Fr5HF4 (I4/m) was studied in r²SCAN+D4+SOC, where its average volume per atom equals 29.5 Å3/atom.
Within rev-vdW-DF2, a two-dimensional crystal of HfSn2Se6 (P-31m) (3-layer slab) is found to have an ionization potential of 6.13 eV.
Within BEEF-vdW, a neutral vacancy on the Ru sublattice in Ru2Cl5I (Amm2) (32-atom simulation cell) is found to have a density of states within about 0.4 eV of the Fermi energy of 0.857 states/eV per atom.
CaMgP2Te6 (R3) was studied in rev-vdW-DF2, where its E_form equals -0.43 eV/atom.
A Sn dopant on an Al site in HfCu2Al (P63/mmc) (1 in every 8 substituted) was studied in vdW-DF3-opt1, where its density of states within about 0.4 eV of the Fermi energy equals 0.353 states/eV per atom.
A neutral vacancy on the Y sublattice in YAgS2 (Pnma) (32-atom simulation cell) was studied in r2SCAN, where its computed widest gap in the density of states around EF equals 2.030 eV and its computed HOMO-LUMO gap equals 0.000 eV.
Within r²SCAN-L, a vanadium dopant on a Sn site in NbSnS2Se2 (P-3m1) (1 in every 4 substituted) (remark: doubtful: it includes the strain energy of another functional's geometry) is found to have an energy of substitution of -1.19 eV.
Within SevenNet-0 (machine-learned potential), Sr5CaSn10 (Amm2) is found to have a bulk modulus of 28 GPa.
Within PBEsol, P substituting for N in Hf2CN (I41/amd) (1 in 8) is found to have a density of states within about 0.4 eV of the Fermi energy of 0.226 states/eV per atom.
Neutral interstitial Co in Sc6CoTe2 (P-62m) (27-atom simulation cell) was studied in HSE06, where its density of states within about 0.4 eV of the Fermi energy equals 0.561 states/eV per atom.
The (100) face of iron monoboride (Cmcm) (d_slab = 7.1 Å) was studied in PBEsol, where its net magnetic moment μ equals 0.74 μ_B/atom.
SrPd2SnAs (Cmme) was studied in AM05, where its density of states within about 0.4 eV of the Fermi energy equals 0.492 states/eV per atom.
A neutral vacancy on the P sublattice in CuZnP2O7 (C2) (33-atom simulation cell) was studied in PBEsol, where its total spin magnetic moment of the cell equals 5.997 Bohr magnetons and its highest spin moment of any atom equals 1.295 Bohr magnetons.
Within MS0, a neutral vacancy on the Ga sublattice (next to 1 In and 3 Te) in InGa2TeSe2 (P3m1) (48-atom simulation cell) is found to have a computed widest gap in the density of states around EF of 0.407 eV and a computed HOMO-LUMO gap of 0.000 eV.
Sn substituting for As in chalcopyrite MgSiAs2 (I-42d) (1 in 32) was studied in HSE06, where its computed widest gap in the density of states around EF equals 0.925 eV, its computed HOMO-LUMO gap equals 0.925 eV, its total spin magnetic moment of the cell equals 1 Bohr magnetons and its highest spin moment of any atom equals 0.202 Bohr magnetons. Experiment gives undoped MgSiAs2 (I-42d) an optical gap of 1.83 eV (at an unstated temperature).
Al6AsSb5 (Cm) was studied in HSE06, where its computed widest gap in the density of states around EF equals 1.541 eV and its computed HOMO-LUMO gap equals 1.541 eV.
Within HSE12s, the (101) face of ZrV2Ga4 (I4/mmm) (d_slab = 8.0 Å) is found to have a work function of 4.61 eV.
Within LAK, a neutral vacancy on the Al sublattice in ScAl2P3 (P-6m2) (24-atom simulation cell) is found to have a density of states within about 0.4 eV of the Fermi energy of 0.443 states/eV per atom.
The (11-20) face of SrPt2Si (P6222) (d_slab = 10.3 Å) was studied in r²SCAN+SOC, where its density of states within about 0.2 eV of the Fermi energy equals 0.319 states/eV per atom.
Al5GaNP3As2 (Pm) was studied in PET-MAD-S 1.6 (machine-learned potential), where its bulk modulus equals 83 GPa.
A film, in (110) orientation, of ZrTiCu (approximately 9 Å thick) was studied in HSE06, where its computed band gap Eg equals 0.00 eV.
Te3SeO8 (Pm) was studied in HSE06+D3, where its strong-absorption onset (α = 10 μm⁻¹) equals 5.002 eV, its optical reflectance for 589 nm light equals 11.58 %, its refractive index at 589 nm equals 2.032, its extinction coefficient at 589 nm equals 0.000, its refractive index at 193 nm equals 2.474 and its extinction coefficient at 193 nm equals 1.130.
Pd2Sn (P-62m) was studied in BEEF-vdW, where its density of states within about 0.4 eV of the Fermi energy equals 0.307 states/eV per atom.
Neutral H in an interstitial position in Ta5Ru6Cu (Immm) (supercell size: 24 atoms, reference: pure elements) was studied in PBEsol, where its E_f equals 0.34 eV.
A neutral vacancy on the Co sublattice (3-fold site) in LaCo12B6 (R-3m) (38-atom simulation cell) was studied in PBEsol, where its mean outward NN displacement Δr around the defect equals -0.029 Å and its largest atomic shift in the host crystal equals 0.079 Å.
In3Au2SbP4 (Cm) was studied in TM, where its computed band gap Eg equals 0.00 eV.
The (10-10) face of Pb2CdSe3 (P-3m1) (d_slab = 3.6 Å) was studied in PET-OMat-S (machine-learned potential), where its surface energy per unit area equals 0.31 J/m².
The (10-11) face of Hf2Zr3N4 (P-3m1) (d_slab = 8.2 Å) was studied in MACE-MPA-0 (machine-learned potential), where its surface energy per unit area equals 2.06 J/m².
The (001) face of lithium oxide (P42/mnm) (d_slab = 18.4 Å) was studied in GW (G0W0@r²SCAN) (remark: doubtful), where its computed lowest direct bandgap equals 5.568 eV.
Cr5Al (Cmmm) was studied in optB86b-vdW (remark: doubtful: it includes the strain energy of another functional's geometry), where its E_form equals 0.02 eV/atom.
A neutral vacancy on the Sc sublattice in ScPd5Te (P4/mmm) (supercell size: 28 atoms, reference: pure elements) was studied in PBEsol, where its E_f equals 4.36 eV.
The (11-20) face of δ-Pd2Al3 (d_slab = 4.2 Å) was studied in LDA, where its work function equals 4.87 eV.